When ordered Ge₀.₂₅Si₀.₇₅ (#156) is calculated with DFT (LDA), the calculated band gap is 0.29 eV.
We ran GW (G0W0@PBEsol) on Sn₂Ge₂SSeTe₂ (#6) (periodic 2/2 multilayer) and found that its calculated band gap is 0.54 eV.
In the lab, ZnO (P63mc) shows a band gap of 3.35 eV (wurtzite, 300 K, direct). We ran PBEsol+D3(BJ) on ZnO and found that its calculated band gap is 0.65 eV.
Measurements on BaSnO3 (Pm-3m) find a band gap of 3.0 eV. We ran revPBE on cubic perovskite BaSnO₃ and found that its calculated band gap is 0.89 eV.
When Ti₂Ni₂SiGe (#160) (periodic 1/1 multilayer) is calculated with GW (G0W0@PBE), the calculated band gap is 1.05 eV.
We ran LAK on TaNbC2 (Pmma) and found that its calculated band gap is 0.00 eV.
When Fe₂CoNiB₄ (#26) (periodic 2/2 multilayer) is calculated with DFT-PBEsol, the calculated band gap is 0.00 eV.
When a 2D form of MoSTe (parallel-stacked bilayer, Te on top of S) is calculated with hybrid DFT (HSE06), the calculated band gap is 0.39 eV.
We ran r2SCAN+D4 on InMgSiN₃ (#9) and found that its calculated band gap is 2.52 eV.
In experiments on Mg3P2 (Ia-3), the band gap is 1.6 eV (approximate value). When Mg₃P₂ (#164) is calculated with GW (G0W0@PBEsol), the calculated band gap is 1.75 eV.
Experimentally, Sn4SSe3 (alloy, Pnma) has a band gap of 0.99 eV (77 K). We ran hybrid DFT (HSE06) on Sn4SSe3 (Pm) and found that its calculated band gap is 1.07 eV.
When Cs2PtC2 (P-3m1) is calculated with HSE06@PBE, the calculated band gap is 2.04 eV.
When a 2D form of GeC (two stacked monolayers, same orientation, carbon over hollow sites) is calculated with DFT-PBE, the calculated band gap is 1.70 eV.
When SnGeSeS (Pm) is calculated with HSE06@PBE, the calculated band gap is 1.06 eV.
We ran r2SCAN+D3(BJ) on a 2D form of GeSe₂ (double layer, interlayer rotation 180°, Se over a subsurface Se site) (remark: doubtful: so small a gap may close between the k-points) and found that its calculated band gap is 0.09 eV.
We ran DFT (r2SCAN) on MgZnHgTe3 (Imm2) and found that its calculated band gap is 1.11 eV.
As measured, WMoS2Se2 (alloy, P63/mmc) has an optical gap of 1.74 eV (nanostructure, UV-Vis absorbance). We ran GW (G0W0@LDA) on WMoS₂Se₂ (#156) (remark: doubtful) and found that its calculated band gap is 1.25 eV.
We ran DFT (LDA) on a 2D form of Sc₂SeTe₂ (2L, parallel orientation, Te eclipsing Te) and found that its calculated band gap is 0.36 eV.
When a 2D form of HfSSe (parallel-stacked bilayer, S on top of Se) is calculated with rSCAN, the calculated band gap is 0.91 eV.
In experiments on Mg0.5Zn0.5O (alloy, P63mc), the band gap is 4.5 eV (film). We ran DFT-PBEsol on ordered Mg₀.₅Zn₀.₅O (#156) and found that its calculated band gap is 1.69 eV.
Experimentally, In0.5Al0.5P (zincblende random alloy, F-43m) has a smallest direct gap of 2.6 eV (film, low-temperature optical absorption). We ran GW (G0W0@PBEsol) on ordered In₀.₅Al₀.₅P (#115) and found that its calculated band gap is 2.18 eV.
Measurements on Si0.5Ge0.5 (alloy, amorphous) find an optical gap of 1.45 eV (film, hydrogenated a-Si,Ge:H, about 50 at.% Ge, glow discharge, Tauc plot). When zinc-blende Si₀.₅Ge₀.₅ (periodic 1/1 multilayer) is calculated with GW (G0W0@PBE), the calculated band gap is 1.07 eV.
We ran DFT (LDA) on a sheet of ZrSSe (two layers, turned 180°, S over Zr) and found that its calculated band gap is 0.40 eV.
When Co2GeSi (P21/m) is calculated with DFT (LDA), the calculated band gap is 0.00 eV.